{"compound": "Sc2GaN3", "space_group": "I4/mmm, No. 139", "system": "at 9 GPa", "method": "hybrid DFT (HSE06)", "calculated smallest direct gap [eV]": 1.500}
{"compound": "GaAl2P3", "space_group": "Imm2, No. 44", "system": "(001) in-plane biaxial strain of +2%", "method": "DFT (PBEsol)", "calculated smallest direct gap [eV]": 1.799}
{"compound": "CuBS2", "space_group": "I-42d, No. 122", "system": "ε_[110] = +0.5%, uniaxial", "method": "DFT-LDA", "calculated smallest direct gap [eV]": 1.589, "expt.": "unstrained CuBS2 (I-42d): band gap 3.61 eV (powder, UV-Vis diffuse reflectance)"}
{"compound": "cubic calcium fluoride", "system": "[001]–[110] shear strain: +3.38%", "method": "hybrid DFT (HSE06)", "calculated smallest direct gap [eV]": 9.697, "expt.": "unstrained CaF2 (Fm-3m): smallest direct gap 12.1 eV (far-UV reflectance)"}
{"compound": "Cd2Zn3O5", "space_group": "R-3m", "system": "on the lattice of Mg2Zn3O5", "method": "hybrid DFT (HSE06)", "calculated smallest direct gap [eV]": 2.435, "expt.": "Cd0.4Zn0.6O (alloy, wurtzite, P63mc): optical gap 2.95 eV (direct, electrodeposited polycrystalline film, optical transmission)"}
{"compound": "Cd2Zn2SeTe3", "space_group": "Cm, No. 8", "method": "DFT (r2SCAN)", "calculated smallest direct gap [eV]": 1.052}
{"compound": "Mg2NBr", "space_group": "R-3m, No. 166", "method": "sX-LDA", "calculated smallest direct gap [eV]": 2.828}
{"compound": "Hg2InAlI4", "space_group": "P1", "system": "+1.5% biaxial strain in the (001) plane", "method": "hybrid DFT (HSE06)", "calculated smallest direct gap [eV]": 2.934}